DFT results

Task: estimate the SevenNet-l3i5 (machine-learned potential) result for the cobalt palladium silicide Co2Pd3Si10 (space group I4/mmm) (remark: doubtful: it relaxed to a cell whose proportions differ from the given one's by over 8%).
Answer: ΔEf -0.35 eV/atom

Task: estimate the DFT-PBE result for the barium indium oxide Ba3In2O6 (space group I4/mmm) (-0.8% biaxial strain in the (100) plane).
Answer: theoretical energy band gap 0.97 eV
Experiment gives unstrained Ba3In2O6 (tetragonal, I4/mmm) a band gap of 2.8 eV (powder).

Task: estimate the PET-OMAD-S+D3(BJ) (machine-learned potential) result for Ga3AlP4 (space group P-4m2).
Answer: B0 85 GPa

Task: estimate the MACE-MPA-0 (machine-learned potential) result for Cd2Sb2O7 (cadmium pyroantimonate) (space group Fd-3m).
Answer: Hill-averaged shear modulus GH 80.14 GPa, Young's modulus (Voigt–Reuss–Hill average) 203.3 GPa, single-crystal elastic constant C11 248.5 GPa, single-crystal elastic constant C12 95.35 GPa, single-crystal elastic constant C44 82.61 GPa and VRH Poisson's ratio 0.269

Task: estimate the PBE+D3(BJ) result for ordered GaTe0.5Se0.5 (space group P-6m2).
Answer: a-axis length 3.932 Å, unit-cell edge length c 16.27 Å, mass density 5.275 g cm⁻³, mean nearest-neighbour (NN) spacing 2.512 Å, shortest Se–X distance (X in the first shell) 2.525 Å and first-shell Se bond distance (max.) 2.525 Å

Q: What does DFT-PBEsol give for Mg3SeTe2 (space group P3m1)?
A: The CBM effective mass is 0.20 m₀.

Q: What does DFT-PBEsol give for Sn2N2S (space group P6_3/mmc) (remark: doubtful)?
A: The cell volume per atom is 14.9 A^3/atom.

Q: What does TPSS give for the gallium hafnium tantalum oxide GaHfTaO6 (space group P4_2nm) (at 7.5 GPa)?
A: The CBM effective mass is 0.80 m₀.

Task: estimate the DFT (LDA) result for CuAu-ordered AlGaAs2 (space group P-4m2) (-0.5% uniaxial strain along [100]).
Answer: strain energy 0.208 meV per atom and longitudinal stress in uniaxial tension (+) or compression (−) -0.586 GPa

Q: What does DFT-r2SCAN give for Ni2TiO5 (space group C2/c)?
A: The magnetic moment per atom is 0.25 μB/atom.

Q: What does DFT-PBE give for orthorhombic LaInO3 (space group Pnma) (-1.5% uniaxial strain along [010])?
A: The a-axis length is 6.041 Å, the lattice parameter b is 8.221 Å, the unit-cell edge length c is 5.795 Å, the mass density is 6.963 g cm⁻³, the mean nearest-neighbour (NN) spacing is 2.231 Å and the shortest O–X distance (X in the first shell) is 2.193 Å.
In experiments on LaInO3 (Pnma), a = 5.932, b = 8.214, c = 5.718 Å (powder XRD, on the paper's own axes).

Task: estimate the DFT (LDA) result for the Ir-Al compound IrAl2 (space group P4/mmm) (+0.5% uniaxial strain along [110]).
Answer: D(E) averaged from about 0.2 eV below to about 0.2 eV above EF 0.313 states/eV per atom and mean Fermi velocity ⟨vF⟩ 8.661 10⁵ m/s

Task: estimate the HSE06@PBE result for ordered Sn0.5Si0.5C (space group P-4m2).
Answer: theoretical energy band gap 1.91 eV

Task: estimate the DFT (LDA) result for C11b niobium disilicide.
Answer: a-axis length 3.244 Å, unit-cell edge length c 8.164 Å, mass density 5.761 g cm⁻³ and mean nearest-neighbour (NN) spacing 2.662 Å
In the lab, NbSi2 (hexagonal, P6222) shows a density of 5.5 g/cm³.

Task: estimate the PBE+D3(BJ) result for SnS2 (space group P63/mmc) (remark: doubtful).
Answer: D(E) averaged from about 0.2 eV below to about 0.2 eV above EF 0.135 states/eV per atom

Task: estimate the LDA (VWN) result for the tungsten molybdenum nitride W2MoN3 (space group Immm).
Answer: D(E) averaged from about 0.2 eV below to about 0.2 eV above EF 0.617 states/eV per atom